- tetragonal Ru2NiAl2 (110) surface (No. 107), film 4.2 angstroms in thickness: optB86b-vdW work function 4.89 eV
- monoclinic InSeF (No. 12), nanosheet, 2-layer: PBEsol+D3(BJ) ionization potential 6.11 eV
- SrMgPdGe2 (I-4m2), (100) surface, 4.3 Å film: HSE12s work function 2.92 eV
- wurtzite BeO, indium-on-beryllium substitution, 1 out of 18: DD-PBE0 calculated widest gap near the Fermi level 5.095 eV, calculated gap between filled and empty levels 1.960 eV, net spin moment of the cell 0.989 μB, largest spin moment on one atom 0.348 μB [observed: undoped BeO (wurtzite, P63mc): band gap 10.6 eV]
- orthorhombic WCoPt (No. 44), neutral tungsten-on-platinum antisite defect, 27-atom cell, chemical potentials of the pure elements: LDA (remark: doubtful: it includes the strain energy of another functional's geometry) formation energy 1.15 eV
- CaInVF6 (P312): GGA-PBEsol lattice constant a 5.662 Å, lattice constant c 5.656 Å
- monoclinic Y3Au4Ga2 (110) surface (No. 12), film 8.2 angstroms in thickness: HSE06 (remark: doubtful: it includes the strain energy of another functional's geometry) surface energy 1.39 J/m²
- rhombohedral Y2Pt6Si (No. 166): GGA-PBEsol formation energy -1.08 eV per atom